Calculated properties

Calculations on CuLiTe (F4̄3m, cubic) with DFT (r2SCAN) yield a net magnetization of 0.00 μ_B/atom. Calculations on AlB₄Ti₃ (Pmmm, orthorhombic) with DFT (r2SCAN) yield a density ρ of 4.33 g/cc, a ΔE vs. competing phases of 38 meV per atom, an energy of cohesion of 6.21 eV/atom and a N(E_F) of 0.35 per eV per atom. Calculations on Sc5AlSe4 (I4/m) with DFT (r2SCAN) yield a net magnetization of 0.00 μ_B/atom. With the RPA on formation and cohesion (on r²SCAN's orbitals), we obtain for Hf3Al3C5 (P63/mmc) a RPA cohesive energy of 6.57 eV/atom and an ACFDT-RPA formation energy of -0.732 eV/atom. With r²SCAN+U, we obtain for the (100) surface plane of Ba₃FeO₇Sb (I4mm, tetragonal) a surface formation energy of 0.99 J m⁻². With DFT (r2SCAN), we obtain for Hf3Cr2Ga6 (Pmmn) an E_f of -0.42 eV/atom. Calculations on CV₂Zn MAX phase with RPA on RPBE's orbitals, for r²SCAN's lowest face yield a γ_RPA of 2.09 J m⁻². With r²SCAN+U, we obtain for Li2VF5 (C2/c) an α_V/3 (r2SCAN+U, full QHA, 300 K) of 29.5 ppm/K, a percentage of the positive CTE contribution offset by negative-Grüneisen modes at 300 K (r2SCAN+U) of 0.00 %, a CLTE along the lowest-expansion direction (300 K, r2SCAN+U) of 17.7 ppm/K and a maximum directional thermal expansion coefficient at 300 K (r2SCAN+U) of 39.2 ppm/K. Calculations on MgTe₄Zn₃ (I4̄2m, tetragonal) with hybrid DFT (HSE06) yield a calculated minimum direct energy gap of 2.46 eV. In experiments on MgTe4Zn3 (alloy, F-43m), the band gap is 2.4 eV (UV-vis-NIR transmittance). With hybrid DFT (HSE06), we obtain for CrP2O7 (P21) an E_f of -2.15 eV/atom. With hybrid DFT (HSE06), we obtain for AgCl₆Rb₂V (I4/m, tetragonal) an E_f of -1.67 eV/atom. Calculations on Ga₉Ru₅Sm₂ (I4/mmm, tetragonal) with DFT (r2SCAN) yield an E_f of -0.56 eV/atom. With DFT (r2SCAN), we obtain for F₂Ga₂O₅Ra₃ (I4/mmm, tetragonal) an E_f of -2.78 eV/atom. Calculations on the (112̄1) surface plane of hexagonal tantalum disilicide with DFT (r2SCAN) yield an electron work function of 4.40 eV. In experiments on TaSi2 (P6222), the work function is 4.71 eV (298 K). Calculations on AlAs₄Ca₃Na₃ (P6₃mc, hexagonal) with DFT (r2SCAN) yield a density ρ of 3.12 g/cc, a ΔE vs. competing phases of -31 meV per atom and an energy of cohesion of 3.28 eV/atom. Calculations on Ca₄HgO₅ (C2/m, monoclinic) with DFT (r2SCAN) yield a net magnetization of 0.00 μ_B/atom.